## Ag2Au (Cmcm)
hybrid DFT (HSE06) results
calculated band gap E_g: 0.00 eV

## Cs₂Na₂Mg₄SbAs₃ (I4mm)
DFT (LDA) results
calculated band gap E_g: 0.69 eV

## PbCdSn₂Se₄ (P2/m), ε_[100] = -0.75%, uniaxial
DFT (r2SCAN) results
calculated band gap E_g: 0.00 eV

## Rb2Li2TeSe (Imma)
DFT (r2SCAN) results
calculated band gap E_g: 2.81 eV

## HgIn₄As₄S (R3m), lattice parameters set to HgIn₄P₄S values
hybrid DFT (HSE06) results
calculated band gap E_g: 0.66 eV

## CsLaIn₂I₆ (R3), +0.8% (0001) biaxial strain
hybrid DFT (HSE06) results
calculated band gap E_g: 3.06 eV

## GaCl (gallium monochloride) (Cmcm), ε_[001] = -0.8%, uniaxial
B1WC results
calculated band gap E_g: 1.19 eV

## Zr₃Mn₂Pd (P4/mmm)
hybrid DFT (HSE06) results
calculated band gap E_g: 0.00 eV

## Hf₃N₂O₃ (Cmcm)
AM05 results
calculated band gap E_g: 3.22 eV

## baddeleyite titanium dioxide
r²SCAN+rVV10 results
calculated band gap E_g: 2.65 eV
measured: TiO2 (anatase, I41/amd): band gap = 3.3 eV (approximate value)

## V2Ga (I4/mmm), on the lattice of V2Al
AM05 results
calculated band gap E_g: 0.00 eV

## TiPd₇ (Fm3̄m), +3% (001) biaxial strain, out-of-plane dimension fixed
hybrid DFT (HSE06) results
calculated band gap E_g: 0.00 eV

## PbHgSe₂ (R3m)
TPSS results
calculated band gap E_g: 0.74 eV

## SrCa2N2 (P-3m1)
DFT (LDA) results
calculated band gap E_g: 1.55 eV

## Mg₃CdO₂S₂ (C2)
hybrid DFT (HSE06) results
calculated band gap E_g: 2.91 eV

## MgSc₂Ga (Fm3̄m)
TPSS results
calculated band gap E_g: 0.00 eV

## LaAg₂SnGe (I4mm)
DFT-PBEsol results
calculated band gap E_g: 0.00 eV

## TaWSe3S (Pm)
HISS+SOC results
calculated band gap E_g: 0.00 eV

## K₂GeBr₄ (C2/m)
hybrid DFT (HSE06) results
calculated band gap E_g: 3.13 eV

## LaIrSiO (P4/nmm)
hybrid DFT (HSE06) results
remark: doubtful
calculated band gap E_g: 0.37 eV

## ScCuSe₂ (Pnma)
TPSSh results
calculated band gap E_g: 1.55 eV

## Sn2Ge3Se2Te3 (Cm)
MS1 results
remark: doubtful: the gap is so narrow that the bands may be crossed or inverted
calculated band gap E_g: 0.09 eV

## In₃Al₃P₂Sb₄ (P3m1), at 3 GPa
r²SCAN+D3(BJ) results
remark: doubtful: so small a gap may close between the k-points
calculated band gap E_g: 0.02 eV

## CoSnO₃ (cobalt metastannate) (R3̄)
r²SCAN+rVV10 results
calculated band gap E_g: 0.68 eV

## rock-salt PbSe (Fm-3m)
B3LYP results
calculated band gap E_g: 1.12 eV
measured: band gap = 0.28 eV (300 K)

## CuGaSeTe (Cc)
evGW0@PBEsol results
calculated band gap E_g: 0.92 eV
measured: CuGaSeTe (I-42d): band gap = 1.5 eV (film, optical transmittance and reflectance)

## Pt2B (Pnnm)
HISS results
calculated band gap E_g: 0.00 eV

## Zn₃PtSn₈ (Pm3̄m)
MS1 results
calculated band gap E_g: 0.00 eV

## NiRhAl3 (Cmcm)
DFT-PBEsol results
calculated band gap E_g: 0.00 eV

## TaAuPtPd (I-4m2)
HISS results
calculated band gap E_g: 0.00 eV

## B1 zinc oxide, [110]–[001] shear strain: +3.6%
hybrid DFT (HSE06) results
calculated band gap E_g: 2.61 eV
measured: unstrained ZnO (phase not stated): band gap = 3.4 eV (bulk, experimental value)

## beta-GaS (P63/mmc), +2.25% uniaxial strain along [0001], other dimensions held
DFT (LDA) results
calculated band gap E_g: 1.61 eV
measured: unstrained GaS (P63/mmc): band gap = 2.5 eV